LuF3 (P-3m1, no. 164), (11-20) face, 7.7 Å film; PBE; valence band maximum below the vacuum level 8.73 eV
GeSb2Te4 (R3m, no. 160), nanosheet, 2 layers; r2SCAN+rVV10 (remark: doubtful); valence band maximum below the vacuum level 5.22 eV
BeSnAs2 (R3m, no. 160), (11-20) face, 4.0 Å film; LDA; valence band maximum below the vacuum level 5.41 eV
WSSe, neutral point defect V_S in a sheet, 36-atom cell; PBE (remark: doubtful); valence band maximum below the vacuum level 5.68 eV
PbSe, (001)-oriented slab, about 9 Å thick, with Mg for the outermost Pb; SCAN; valence band maximum below the vacuum level 5.19 eV
GaAl4As3Sb2 (R3m, no. 160), (11-20) face, 8.4 Å film; PBE; valence band maximum below the vacuum level 5.01 eV
ordered Hf0.5Ti0.5S2 (P2/m, no. 10), nanosheet, 2 layers; SCAN; valence band maximum below the vacuum level 6.33 eV
GaNbO4 (I-4m2, no. 119), (100) face, 5.7 Å film; PBEsol; valence band maximum below the vacuum level 6.52 eV
ZnSO4 (I-4, no. 82), (100) face, 10.0 Å film; HSE06@PBE; valence band maximum below the vacuum level 9.72 eV
BiSb (R3m, no. 160), (11-20) face, 6.7 Å film; HSEsol (remark: doubtful: the step to a band edge, which was taken from another method's bands, may not hold here); valence band maximum below the vacuum level 4.79 eV
orthorhombic GeSe, nanosheet, 1 layer; PBE; valence band maximum below the vacuum level 4.47 eV [experiment: GeSe (orthorhombic (GeS-type, Pnma)): ionisation energy 5.47 eV (photoemission)]
BiSb3Se2Te4, nanosheet; HSE06@PBE; valence band maximum below the vacuum level 5.32 eV